* trolleite (Al4(PO4)3(OH)3): r2SCAN meta-GGA volume 9.5 Å³ per atom; vs experimental value: volume = 9.54 Å³/atom (diffraction)
* trigonal Ba1 Cl6 Ra2 [P-3m1]: r²SCAN0 volume 34.5 Å³ per atom
* rhombohedral Ca1 Cr1 N2 [R-3m]: r²SCAN+rVV10 volume 10.8 Å³ per atom
* rhombohedral Al2 F9 K3 [R3m]: r2SCAN meta-GGA volume 14.2 Å³ per atom
* tetragonal Ba4 Bi2 O1 [I4/mmm]: r²SCAN+rVV10 volume 36.9 Å³ per atom
* hexagonal Hf1 N1 [P6_3/mmc]: r2SCAN meta-GGA volume 11.6 Å³ per atom; vs experimental value: Hf1 N1 (Fm-3m): volume = 11.53 Å³/atom (diffraction)
* cubic Cs2 Ga1 H6 Na1 [Fm-3m]: r2SCAN meta-GGA volume 15.8 Å³ per atom
* monoclinic Li6 Mn3 O16 Sn5 [P2/m]: r²SCAN+U volume 11.3 Å³ per atom
* rhombohedral Ca3 N3 Si1 [R-3]: r2SCAN meta-GGA volume 15.3 Å³ per atom
* triclinic F9 V2 [P1]: r²SCAN+U volume 12.9 Å³ per atom
* Ti3SnV2S4 [P-6m2]: DFT (PBE) volume 15.4 Å³ per atom
* monoclinic As1 Au2 Li1 [C2]: r2SCAN meta-GGA volume 19.7 Å³ per atom
* monoclinic O7 Rb2 U2 [P2_1/m]: r²SCAN+rVV10 volume 17.3 Å³ per atom; vs experimental value: O7 Rb2 U2 (P21/c): volume = 17.53 Å³/atom (diffraction)
* KVTcO5 [C2/c]: r²SCAN+U volume 13.7 Å³ per atom
* orthorhombic Ba1 Cd2 [Imma]: r2SCAN meta-GGA volume 31.8 Å³ per atom
* D022-Mn3Ga [I4/mmm]: DFT (PBE) volume 12.7 Å³ per atom